orthorhombic rhodium diphosphide (space group Pbca) / r2SCAN / K_0 179 GPa
monoclinic ordered Cd0.25Zn0.75Sb2 (space group C2), (2 0 1) slab / r2SCAN / γ_surf 0.4 J/m2
orthorhombic BaLu2ZnO5 (space group Pnma), temperature: 300 / Boltzmann equation in r2SCAN / isotropic average of the lattice thermal conductivity tensor at 300 K (Boltzmann transport, r2SCAN meta-GGA) 4.61 W/m·K / lattice thermal conductivity along the least conductive direction at 300 K (BTE, r2SCAN) 4.13 W/m·K / r2SCAN Boltzmann-transport lattice thermal conductivity anisotropy (highest/lowest direction) at 300 K 1.29 / mean fractional phonon linewidth ⟨Γ/ω⟩ at T = 300 K from r²SCAN 2.8 % / proportion of κ_L due to wave-like phonon tunnelling at 300 K (Boltzmann equation, r2SCAN) 11.97 %
thortveitite-type scandium disilicate, temperature: 300 / r2SCAN / r2SCAN Boltzmann-transport lattice thermal conductivity κ_l along the best-conducting direction at 300 K 10.89 W/m·K / direction-averaged phonon thermal conductivity of the isotopically pure crystal at 300 K from the Boltzmann transport equation with r2SCAN 10.19 W/m·K / r2SCAN BTE 4ph share of heat-carrying phonon scattering at T = 300 K 13.2 % / mean free path above which phonons carry half of the heat at 300 K (Boltzmann transport, r²SCAN) 46.2 nm / lattice contribution to the thermal conductivity along a at 300 K (Boltzmann transport, r2SCAN functional) 10.36 W/m·K / lattice thermal conductivity along the b axis at 300 K (BTE, r2SCAN) 9.27 W/m·K [observed: thermal conductivity = 9.3 W/(m K) (polycrystal, 295 K, steady-state thermoreflectance)]
HgAs2 (space group P-3m1) / HSE06+D3 / V/N 24 Å3/atom
WRe8C (space group P3m1) / r2SCAN / V/N 14 Å3/atom
tetragonal ordered Cs1.5Rb0.5PbSi (space group I-4c2) / r2SCAN / computed VBM–CBM gap 1.1 eV
LiPdGa (space group P-3m1), (0001) surface / r2SCAN / workfunction 3.4 eV
hexagonal indium(III) selenide (space group P63mc) / QSGW / QSGW direct band gap 1.57 eV [observed: In2Se3 (phase not stated): smallest direct gap = 1.42 eV (direct)]
CrB-type vanadium monoboride / r2SCAN / K_0 288 GPa
monoclinic BaTe2O4F2·H2O (space group C2/c) / r2SCAN+rVV10 / shear modulus 19 GPa / tensile modulus 48 GPa
LiSr6Mg23 (space group Fm-3m) / r2SCAN / density ρ 2.15 g/cc / energy relative to competing phases 26 meV atom⁻¹ / atomisation energy per atom 1.78 eV/atom / density of states at the Fermi level 0.49 per eV per atom
trigonal Ta2V4O9 (space group P-3c1), temperature: 300 / Boltzmann equation in r2SCAN / average phonon broadening relative to mode frequency at 300 K from the BTE with the r2SCAN functional 1.63 % / proportion of κ_L due to wave-like phonon tunnelling at 300 K (Boltzmann equation, r2SCAN) 3.87 %
orthorhombic BiCdO2F (space group Pnma) / r2SCAN+rVV10 / computed VBM–CBM gap 3.2 eV
Sb2PTe3I3 (space group P31m) / HSE06 / computed VBM–CBM gap 1.1 eV
monoclinic HgTe6 (space group C2), temperature: 300, carriers: electrons, doping: 19 / r2SCAN / AMSET n-type PF_best/PF_worst at 300 K and the optimal doping for the best axis 1.8 / zT_max (n-type, 300 K, assumed κ_lat) 0.60 / deformation potential constant E_1 for electrons 1.7 eV / electronic dielectric constant supplied to AMSET 25.4
TiGe3O8 (space group Cmmm), temperature: 300 / Boltzmann equation in PET-MAD, on a structure that the potential relaxed and DFT didn't / Tr(κ_L)/3 at 300 K (BTE, ML interatomic potential) 25.44 W/m·K / BTE-calculated κ_latt in the direction of easiest heat flow at 300 K (ML interatomic potential) 32.84 W/m·K / min. principal κ_L (300 K, BTE, MLIP) 21.18 W/m·K / anisotropy factor κ_lat(max)/κ_lat(min) at T = 300 K from the BTE with MLIP force constants 1.55 / isotropic average of κ_l at 300 K in the absence of isotopic disorder (MLFF-based Boltzmann transport calculation) 26.21 W/m·K / MLIP-BTE average phonon linewidth normalized by frequency at 300 K 1.31 %
monoclinic MgCo2V2O8 (space group C2/m), temperature: 300 / HSE06 / proportion of heat-carrying phonon scattering due to 4-phonon interactions at 300 K (Peierls-Boltzmann equation, HSE06 hybrid functional) 5.4 % / phonon mean free path at which the normalized cumulative κ_L reaches 0.5 (BTE with HSE06, T = 300 K) 25.0 nm
orthorhombic CoSbSe (space group Pca21), (1 0 0) slab, treated as non-magnetic / r2SCAN / γ_surf 0.9 J/m2
monoclinic Te8S (space group C2), temperature: 300 / r2SCAN+rVV10 / r2SCAN Boltzmann-transport lattice thermal conductivity κ_l along the best-conducting direction at 300 K 1.55 W/m·K / direction-averaged phonon thermal conductivity of the isotopically pure crystal at 300 K from the Boltzmann transport equation with r2SCAN 1.16 W/m·K / r2SCAN BTE 4ph share of heat-carrying phonon scattering at T = 300 K 6.6 % / mean free path above which phonons carry half of the heat at 300 K (Boltzmann transport, r²SCAN) 20.5 nm / lattice contribution to the thermal conductivity along a at 300 K (Boltzmann transport, r2SCAN functional) 1.08 W/m·K / lattice thermal conductivity along the b axis at 300 K (BTE, r2SCAN) 0.84 W/m·K
hexagonal BaPt5 (space group P6/mmm), (11-21) slab / r2SCAN / workfunction 4.2 eV
monoclinic Cu5S2Cl3 (space group Cm), (2 0 -1) slab / r2SCAN / γ_surf 0.1 J/m2
orthorhombic scandium oxyfluoride (space group Pca21) / r2SCAN / density ρ 3.95 g/cc / energy relative to competing phases 17 meV atom⁻¹ / atomisation energy per atom 6.64 eV/atom
trigonal MoTeSe (space group P-3m1) / r2SCAN+rVV10 / K_0 44 GPa
zincblende zinc sulfide (space group F-43m), temperature: 300 / HSE06 / lattice thermal cond. κ_latt ∥ c (T = 300 K, HSE06, Boltzmann eq.) 35.47 W/m·K [observed: thermal conductivity = 27 W/(m K) (300 K)]
triclinic KAlSn5 (space group P1) / r2SCAN+rVV10 / enthalpy of formation -0.1 eV/atom
MgTe2 (space group Pnnm), temperature: 900, bands: hse06, carriers: electrons, doping: 19 / perturbation theory (r2SCAN) / electronic dielectric constant supplied to AMSET 8.5
Cu2In2Te3S (space group C2) / r2SCAN+rVV10 / shear modulus 23 GPa / tensile modulus 60 GPa
monoclinic BiSb3SiTe3 (space group C2/m) / r2SCAN+rVV10 / enthalpy of formation -0.1 eV/atom
wurtzite gallium nitride, temperature: 500 / Boltzmann equation in r2SCAN / isotropic average of the lattice thermal conductivity tensor at 500 K (Boltzmann transport, r2SCAN meta-GGA) 125.43 W/m·K / lattice thermal conductivity along the least conductive direction at 500 K (BTE, r2SCAN) 125.27 W/m·K / r2SCAN Boltzmann-transport lattice thermal conductivity anisotropy (highest/lowest direction) at 500 K 1.00 / average phonon broadening relative to mode frequency at 500 K from the BTE with the r2SCAN functional 0.30 % / proportion of κ_L due to wave-like phonon tunnelling at 500 K (Boltzmann equation, r2SCAN) 0.00 %
delafossite cuprous ferrite (space group R-3m) / HSE06, on the structure from r2SCAN+U, of the electrons alone, at long wavelengths / index of refraction (n) 2.496 / birefringence 0.205
β-magnesium antimonide / r2SCAN / K_0 42 GPa [observed: Mg3Sb2 (P-3m1): bulk modulus = 36.4 GPa (resonant ultrasound spectroscopy)]